First-principles data

PBEsol+U gives Ti2ZnMnO6 (R3) a computed E$_{gap}$ of 2.2 eV. DFT (PBE) gives NiRu2Al3 (P-3m1) a computed E$_{gap}$ of 0.0 eV. PBE+SOC predicts that WMoN2 (P3m1) (P3m1 order with 6% unlike pairs) has a computed E$_{gap}$ of 0.0 eV. DFT (LDA) gives GaAlO$_{3}$ (R$\bar{3}$) (-1.2% uniaxial strain along [0001]) a computed E$_{gap}$ of 3.7 eV. Measurements on GaAlO3 (alloy, R-3c) find a band gap of 6.45 eV (film, XPS energy-loss onset). DFT (LDA) gives SnPb$_{3}$ (P3m1) (at 1.5 GPa) a computed E$_{gap}$ of 0.0 eV. HSE06@PBE gives TaNbO$_{5}$ (P2/m) a computed E$_{gap}$ of 4.5 eV. PBE0@PBE predicts that Si$_{2}$COS (Cc) (-2.4% uniaxial strain along [010]) has a computed E$_{gap}$ of 4.5 eV. r2SCAN+D4 gives rock-salt CdS a computed E$_{gap}$ of 0.7 eV. Experiment gives CdS (phase not stated) a band gap of 2.42 eV (direct, bulk). DFT (LDA) predicts that Ni$_{6}$MnSe$_{8}$ (Fm$\bar{3}$m) has a computed E$_{gap}$ of 0.0 eV. HSE06@PBE gives SnSi$_{5}$C$_{6}$ (P3m1) (at 3 GPa) a computed E$_{gap}$ of 1.5 eV. DFT (r2SCAN) predicts that ordered Sn$_{1.5}$Si$_{0.5}$Pb (Cm) has a computed E$_{gap}$ of 0.0 eV. DFT (r2SCAN) predicts that SnHgS$_{2}$ (P4/mmm) has a computed E$_{gap}$ of 0.0 eV. DFT (PBE) predicts that Mn$_{2}$Fe$_{2}$PtNi$_{5}$ (P4mm) (-0.5% uniaxial strain along [001]) has a computed E$_{gap}$ of 0.0 eV. hybrid DFT (HSE06) predicts that ordered Sn$_{0.5}$Ge$_{0.5}$S (Pmc2$_{1}$) has a computed E$_{gap}$ of 1.6 eV. DFT (LDA) gives Na$_{3}$Bi$_{2}$ (C2/c) (-2.4% uniaxial strain along [100]) a computed E$_{gap}$ of 0.0 eV. GW (G0W0 from PBE) gives MgTiO3 (P4mm) a computed E$_{gap}$ of 4.7 eV. As measured, MgTiO3 (geikielite, R-3) has a band gap of 3.7 eV. HSE06@PBE gives elpasolite Cs2LiYCl6 (Fm-3m) (-0.8% uniaxial strain along [001]) a computed E$_{gap}$ of 6.5 eV. Experimentally, unstrained Cs2LiYCl6 (Fm-3m) has a band gap of 7.5 eV (estimate from optical spectroscopy). WC predicts that Mn$_{2}$SnS$_{4}$ (Cmmm) (-1.2% biaxial strain in the (001) plane) has a computed E$_{gap}$ of 0.0 eV. DFT (PBE) gives Ge3Si3N8 (R-3m) (+1% biaxial strain in the (0001) plane) a computed E$_{gap}$ of 1.6 eV. DFT (r2SCAN) gives ZrVTi$_{2}$Ge$_{2}$Si$_{6}$ (C2) (on the lattice of HfZrTi2Ge2Si6) a computed E$_{gap}$ of 0.0 eV. DFT (LDA) gives SiSSe (P3m1) a computed E$_{gap}$ of 0.5 eV. DFT (PBEsol) gives 2H-WSSe (P63mc) a computed E$_{gap}$ of 0.8 eV. When WSSe (P3m1) is measured, the optical gap is 1.84 eV (film, 1 layer, photoluminescence band centre). optB88-vdW gives a free-standing 2D crystal of ZrSnS$_{2}$Se$_{2}$ (-2% uniaxial strain along a shortest lattice vector) a computed E$_{gap}$ of 0.0 eV. DFT (PBEsol) gives HfTi$_{2}$TaSi$_{4}$ (Pmmm) (at 12 GPa) a computed E$_{gap}$ of 0.0 eV.